We ran HSE06 on Ag substituting for Mg (6-fold site) in Mg3Sb2 (P-3m1) (under -1.5% of biaxial strain in the (0001) plane, 1 in 27) and found that its largest atomic spin magnetic moment is 0.040 μB. When the (11-20) surface of KCrS2 (R-3m) (5.4 Å film) is calculated with LDA, the largest atomic spin magnetic moment is 3.033 μB. We ran r2SCAN on a CrTiO4(100) slab (Pmn21) (5.8 Å thick film) and found that its largest atomic spin magnetic moment is 2.165 μB. Experimentally, CrF3 (R-3c) has an ordered moment of 3 μB (for Cr, 4.2 K). We ran SCAN on CrF3 (R-3c) and found that its largest atomic spin magnetic moment is 2.839 μB. We ran PBE on a R-MnO2(001) slab (6.9 Å thick film) (remark: not the ground state) and found that its largest atomic spin magnetic moment is 3.022 μB. When a neutral Ga vacancy in GaAlS3 (R3c) (40-atom cell) is calculated with r2SCAN+D3(BJ)-ATM, the largest atomic spin magnetic moment is 0.210 μB. We ran r2SCAN+rVV10 on NiMgK2F6 (P4/mmm) and found that its largest atomic spin magnetic moment is 1.779 μB. When a Vac_{Zn}^0 center in chalcopyrite-type ZnGeP2 (supercell of 40 atoms) is calculated with PBEsol, the largest atomic spin magnetic moment is 0.000 μB. When a Vac_{P}^0 center (site 2 of 5) in Al6P5As (P3m1) (supercell of 36 atoms) is calculated with PBE, the largest atomic spin magnetic moment is 0.068 μB. Experiment gives AlFe3 (Fm-3m) an ordered moment of 1.46 μB (D03, for Fe, Fe1 site). When AlFe3 (Fm-3m) is calculated with PBEsol, the largest atomic spin magnetic moment is 2.300 μB. We ran SCAN on Se substituting for Br (13-fold site) in Pb2CO3Br2 (P4/mbm) (1 in 8) and found that its largest atomic spin magnetic moment is 0.407 μB. When a Vac_{P}^0 center in ordered Al0.75Ga0.25P (P-43m) (supercell of 32 atoms) is calculated with PBE, the largest atomic spin magnetic moment is 0.168 μB. We ran HSE06 on BaCoO2 (P3121) and found that its largest atomic spin magnetic moment is 2.356 μB. When a film, in (001) orientation, of Ti3O5 (thickness ~10 Å, V replacing the outermost Ti atoms) is calculated with PBEsol (remark: doubtful), the largest atomic spin magnetic moment is 1.349 μB. When a Vac_{Zr}^0 center (6-fold site) in ordered Zr1.5Hf1.5N4 (Imm2) (supercell of 28 atoms) is calculated with PBE, the largest atomic spin magnetic moment is 0.277 μB. Experiment gives Ga2MnSe4 (I-4) an ordered moment of 4.8 μB (for Mn, neutron powder diffraction at 4.2 and 3 K). When Ga2MnSe4 (I-42m) is calculated with PBE, the largest atomic spin magnetic moment is 4.075 μB. When a film, in (110) orientation, of MgO (thickness ~10 Å, Ni replacing the outermost Mg atoms) is calculated with r2SCAN, the largest atomic spin magnetic moment is 1.578 μB. We ran PBE+U on FeBi2ScO6 (R3) (remark: not the ground state) and found that its largest atomic spin magnetic moment is 4.346 μB. When a Se_{Pb}^0 center (site 3 of 3) in Sn3Pb5Se8 (P2/m) (supercell of 32 atoms) is calculated with HSEsol, the largest atomic spin magnetic moment is 0.584 μB. When a film, in (110) orientation, of NiHfSi (≈10-Å-thick layer with the outermost Hf substituted by V, indices in the ordered crystal's lattice basis) is calculated with PBE, the largest atomic spin magnetic moment is 1.569 μB. When Cr2ZnO4 (I41/amd) is calculated with mBJ, the largest atomic spin magnetic moment is 2.733 μB. Experiment gives NiBr2 (R-3m) an ordered moment of 2 μB (CdCl2 type, for Ni). When NiBr2 (R-3m) is calculated with PBEsol, the largest atomic spin magnetic moment is 1.383 μB. When Bi2MnTe4 (R-3m) is measured, the ordered moment is 4.04 μB (for Mn, 10 K, neutron powder diffraction). We ran vdW-DF-C09 on Bi2MnTe4 (R-3m) and found that its largest atomic spin magnetic moment is 4.437 μB. When MoV2TaO6 (R3) is calculated with r2SCAN, the largest atomic spin magnetic moment is 2.084 μB.